Calculated properties

## LuInGa2O6 [Cm, monoclinic]
MACE-MPA-0 (machine-learned potential) results
remark: without LO-TO splitting
ω_max(Γ): 662 1/cm

## Hg2SSe [Cm, monoclinic]
Stillinger-Weber (force field) results
atomic volume: 26.6 Å3/atom

## In3PAs2 [I-4m2]
PET-OMat-S (machine-learned potential) results
elastic stiffness coefficient c44: 36.25 GPa
Poisson's ratio νH in the Hill approximation: 0.272
HV (empirical estimate): 4.165 GPa
speed of sound (longitudinal, polycrystalline): 4.160 km s⁻¹
speed of sound (shear waves, polycrystal): 2.328 km s⁻¹
elastic Debye temperature θD: 252.4 K

## In2SeS [P3m1], at 4.5 GPa
PBE0@PBE results
calculated band-gap energy: 2.08 eV

## A-site-ordered spinel CuGaCr4S8, +1% uniaxial strain along [111]
PBE results
largest local spin magnetic moment μ_spin: 2.676 μB
strain energy per atom: 0.620 meV/atom
observed: unstrained CuGaCr4S8 (F-43m): ordered moment 2.47 μB (for Cr, 2 K, powder neutron diffraction)

## AgCd [Pm-3m, cubic]
PBE+D3 results
atomic volume: 18.9 Å3/atom
observed: volume 18.46 Å³/atom (diffraction)

## Hf4CN [I-4m2, tetragonal], -2.25% biaxial strain in the (001) plane
PBEsol results
atomic volume: 15.2 Å3/atom

## HfSnO4 [P-4m2, tetragonal]
HSE06 results
calculated band-gap energy: 3.14 eV

## PbSO3 [P21/m], +2.25% biaxial strain in the (010) plane
LAK results
average electron effective mass: 0.65 m₀

## ScGe2SbTe5 [P3m1], +0.5% biaxial strain in the (0001) plane
PBE results
average electron effective mass: 0.26 m₀

## Rb2ScAgCl6 [P4/mmm, tetragonal], +3% uniaxial strain along [110]
PBEsol results
mean lateral strain ε_lat: -0.603 %

## YAlTaNbO8 [P2, monoclinic], +1% uniaxial strain along [010]
SevenNet-0 (machine-learned potential) results
atomic volume: 12.0 Å3/atom

## Zn2STe [R3m, rhombohedral], +2.25% uniaxial strain along [0001], other dimensions held
MACE-MPA-0 (machine-learned potential) results
lowest zone-centre optic mode frequency (negative when imaginary): 53.19 1/cm

## Au2GePSb [Amm2, orthorhombic]
r²SCAN results
remark: doubtful: it includes the strain energy of another functional's geometry
ΔEf: 0.21 eV per atom

## Mo2AsP [P-6m2, hexagonal]
PBEsol results
remark: without LO-TO splitting
ω_max(Γ): 424 1/cm

## InN
PBEsol results
remark: without LO-TO splitting
ω_max(Γ): 560 1/cm
observed: InN (F-43m): highest zone-centre phonon 457 cm⁻¹ (film, Raman scattering)

## NdLiOS [P4/nmm, tetragonal]
MACE-MPA-0 (machine-learned potential) results
ΔEf: -2.47 eV per atom

## Zn2SeTe [R-3m, rhombohedral]
optB86b-vdW results
calculated band-gap energy: 0.00 eV
observed: ZnSe0.5Te0.5 (alloy, F-43m): band gap 2.12 eV

## Ge4SSe2Te [Pm, monoclinic], +2% biaxial strain in the (001) plane, other dimensions held
HSE06@PBE results
calculated band-gap energy: 1.27 eV

## Hf2TiNbN4 [Imma, orthorhombic], Imma order with 46% unlike pairs
PBE results
atomic volume: 11.0 Å3/atom

## CsKAgInCl6 [P4/nmm, tetragonal]
WC results
remark: doubtful: it includes the strain energy of another functional's geometry
ΔEf: -1.40 eV per atom

## La2NiO4 [I4/mmm, tetragonal]
PBE results
magnetic moment: 0.16 μB per atom

## La2CuAl [P4/mmm]
r²SCAN results
N(E) within ~0.2 eV of EF: 0.785 states/eV per atom
average electron speed at the Fermi level: 3.532 10⁵ m/s

## YIn3N4 [Pm-3m, cubic]
PBE results
atomic volume: 13.5 Å3/atom

## CsTlHBr [P4mm, tetragonal]
LDA results
average electron effective mass: 0.30 m₀

## ZrTaC2 [P4/mmm, tetragonal], +2.25% shear strain between [001] and [110]
PET-OMAD-S (machine-learned potential) results
lowest zone-centre optic mode frequency (negative when imaginary): 188.6 1/cm

## LiInPb2O6 [Pmm2, orthorhombic]
PBEsol results
remark: doubtful
N(E) within ~0.2 eV of EF: 0.040 states/eV per atom

## In4Se3S [P3m1, trigonal]
PET-OMAD-S+D3(BJ) (machine-learned potential) results
remark: without LO-TO splitting
ω_max(Γ): 270 1/cm

## PbTi2HfO6 [R32, rhombohedral]
SevenNet-l3i5 (machine-learned potential) results
remark: without LO-TO splitting
ω_max(Γ): 568 1/cm

## Al4PN3 [P-43m, cubic]
PBE results
remark: doubtful
HV (empirical estimate): 11.28 GPa
speed of sound (longitudinal, polycrystalline): 9.219 km s⁻¹
speed of sound (shear waves, polycrystal): 5.053 km s⁻¹
elastic Debye temperature θD: 716.3 K

## GaAlO3 [R3m]
HSE06 results
calculated direct gap Eg,dir: 4.524 eV
observed: GaAlO3 (alloy, R-3c): band gap 6.45 eV (film, XPS energy-loss onset)

## Ta3CN2 [Amm2, orthorhombic]
r²SCAN results
ΔEf: -1.05 eV per atom